Simulation summary

Task: estimate the LDA (VWN) result for Y3AsTe2 (P-3m1) (+1.5% biaxial strain in the (0001) plane, other dimensions held).
Answer: electronic DOS in a window of about ±0.2 eV centered on the Fermi energy 0.498 states/eV per atom

Task: estimate the vdW-DF3-opt2 result for the potassium silver cadmium sulfide KAgCdS2 (#13) (remark: doubtful: it includes the strain energy of another functional's geometry).
Answer: formation energy -0.73 eV/atom

Task: estimate the r2SCAN meta-GGA result for ordered SrBr1.75Cl0.25 (#6).
Answer: calculated bandgap energy 5.19 eV

Measurements on Au (Fm-3m) find a volume of 16.96 Å³/atom (diffraction).
Task: estimate the DFT-LDA result for Au (Fm-3m).
Answer: cell volume per atom 16.8 Å³/atom

Q: What does r2SCAN meta-GGA give for IrB (iridium monoboride) (#129)?
A: The cell volume per atom is 10.7 Å³/atom.

Q: What does r2SCAN meta-GGA give for the magnesium beryllium selenide MgBeSe2 (#115)?
A: The lattice thermal conductivity (κxx + κyy + κzz)/3 at 300 K is 24.68 W/m·K, the κL (⊥ c, 300 K) is 27.02 W/m·K and the mean κ_lat of the monoisotopic crystal at T = 300 K is 27.22 W/m·K.

Task: estimate the HSE06 hybrid DFT result for InAl3P3Sb (P3m1) (remark: without LO-TO splitting).
Answer: highest optical phonon frequency at Γ 455 cm-1

Experimentally, BiAsO4 (I41/a) has a volume of 12.58 Å³/atom (diffraction).
Q: What does r2SCAN+rVV10 give for BiAsO4 (I41/a)?
A: The cell volume per atom is 12.5 Å³/atom.

Q: What does PET-OMat-S (machine-learned potential) give for the magnesium mercury zinc sulfide Mg2HgZn3S6 (#156)?
A: The elastic stiffness c44 is 20.38 GPa, the polycrystalline Poisson's ratio ν (Hill average) is 0.323, the isotropic aggregate VP is 4.774 km/s, the vt (polycrystal) is 2.441 km/s and the Debye temperature from elastic constants is 289.6 K.

Q: What does PBEsol+DMFT give for RuAl4 (P-6m2) (on the lattice of AgAl4)?
A: The calculated bandgap energy is 0.00 eV.

Measurements on unstrained AuTi (Pm-3m) find a volume of 17.23 Å³/atom (diffraction).
Q: What does rMS-RPBEl give for B11 AuTi (#129) (+0.8% uniaxial deformation along [001])?
A: The cell volume per atom is 16.8 Å³/atom.

Q: What does r2SCAN meta-GGA give for HfIr (P4/mmm)?
A: The cell volume per atom is 17.3 Å³/atom.

Task: estimate the r2SCAN meta-GGA result for the indium gallium aluminum oxide In2GaAlO6 (#187) (at a pressure of 20 GPa).
Answer: cell volume per atom 10.4 Å³/atom

Task: estimate the DFT (PBEsol) result for the nickel indium germanide Ni3In2Ge (#191) (remark: without LO-TO splitting).
Answer: highest optical phonon frequency at Γ 308 cm-1

Task: estimate the HISS+SOC result for L12 Pt3Sn (#221) ((111) biaxial strain, ε = +0.5%).
Answer: calculated bandgap energy 0.00 eV

Task: estimate the SCAN result for intermetallic PdAuIn2 (#225).
Answer: electronic DOS in a window of about ±0.2 eV centered on the Fermi energy 0.248 states/eV per atom and ⟨vF⟩ 11.48 10⁵ m/s